tetragonal YNi4P2 (space group P42/mnm, #136) / r²SCAN / atomic volume: 12.7 Å³ per atom
hexagonal Mo3Te2Se4 (space group P-6m2, #187) / r2SCAN+rVV10 / atomic volume: 22.9 Å³ per atom
spinel MgSc2Se4 (space group Fd-3m) / r²SCAN / atomic volume: 24.9 Å³ per atom
cubic double perovskite Ba2YIrO6 / r²SCAN / atomic volume: 14.6 Å³ per atom
rhombohedral RbFe(SeO3)(SeO4) (space group R-3m, #166) / r2SCAN+U / atomic volume: 15.9 Å³ per atom [measured: volume = 15.41 Å³/atom (diffraction)]
rhombohedral AuSiP (space group R3m, #160) / r²SCAN / atomic volume: 20.3 Å³ per atom
ScTiO (space group P4/nmm) / r²SCAN / atomic volume: 13.3 Å³ per atom
tetragonal Y5Al3C4 (space group P4/mbm, #127) / r²SCAN / atomic volume: 17.4 Å³ per atom
Sb2SeS2 (space group R-3m) / r2SCAN+rVV10 / atomic volume: 25.3 Å³ per atom
cubic MoFeSi (space group F-43m, #216) / r²SCAN / atomic volume: 13.9 Å³ per atom
orthorhombic Ca2SnO4 (space group Imma, #74) / r²SCAN / atomic volume: 14.6 Å³ per atom [measured: Ca2SnO4 (Pbam): volume = 13.02 Å³/atom (diffraction)]
tetragonal Al2IrO6 (space group P42/mnm, #136) / r²SCAN / atomic volume: 9.5 Å³ per atom
AgGa5Te8 (space group C2) / r2SCAN+rVV10 / atomic volume: 30.7 Å³ per atom
orthorhombic YNiO3 perovskite / r²SCAN / atomic volume: 10.5 Å³ per atom
trigonal FeGaIrO6 (space group P-31c, #163) / r2SCAN+U / atomic volume: 10.4 Å³ per atom
rhombohedral LiTaO3 (space group R-3c, #167) / r²SCAN / atomic volume: 10.6 Å³ per atom [measured: LiTaO3 (R3c): volume = 10.56 Å³/atom (diffraction)]
rhombohedral Ca3Bi2Te6 (space group R-3m, #166) / r2SCAN+rVV10 / atomic volume: 33.5 Å³ per atom
Zn2TeO5 (space group C2/c) / r²SCAN / atomic volume: 11.2 Å³ per atom
Ta3S5 (space group P1) / r²SCAN / atomic volume: 18.1 Å³ per atom
monoclinic NiS3O9 (space group Cc, #9) / r2SCAN+U / atomic volume: 13.9 Å³ per atom
hexagonal KAs4O6Br (space group P6/mmm, #191) / r2SCAN+rVV10 / atomic volume: 17.5 Å³ per atom [measured: volume = 17.91 Å³/atom (diffraction)]
cubic Mn4P6ON12 (space group I-43m, #217) / r²SCAN / atomic volume: 11.7 Å³ per atom
A-site-ordered perovskite NaCu3Ru4O12 / r²SCAN / atomic volume: 10.1 Å³ per atom [measured: volume = 10.16 Å³/atom (diffraction)]
rhombohedral CsErS2 (space group R-3m, #166) / r2SCAN+rVV10 / atomic volume: 27.9 Å³ per atom
triclinic BaCr2(P2O7)2 (space group P-1, #2) / r2SCAN+U / atomic volume: 13.2 Å³ per atom
monoclinic La4Mn5Si4O22 (space group C2/m, #12) / r2SCAN+U / atomic volume: 12.0 Å³ per atom
rhombohedral Ba3CaIrO6 (space group R-3c, #167) / r²SCAN / atomic volume: 16.2 Å³ per atom
monoclinic BaTh(PO4)2 (space group C2/c, #15) / r²SCAN / atomic volume: 13.6 Å³ per atom
CsTbCdTe3 (space group Cmcm) / r2SCAN+rVV10 / atomic volume: 37.0 Å³ per atom [measured: volume = 37.03 Å³/atom (293 K, diffraction)]
rhombohedral InSnTe (space group R-3m, #166) / r2SCAN+rVV10 / atomic volume: 35.8 Å³ per atom
orthorhombic Ag5SbS4 (space group Cmc21, #36) / r²SCAN / atomic volume: 21.2 Å³ per atom [measured: volume = 20.87 Å³/atom (diffraction)]
orthorhombic CsPrZnTe3 (space group Cmcm, #63) / r2SCAN+rVV10 / atomic volume: 37.5 Å³ per atom [measured: volume = 37.15 Å³/atom (153 K, diffraction)]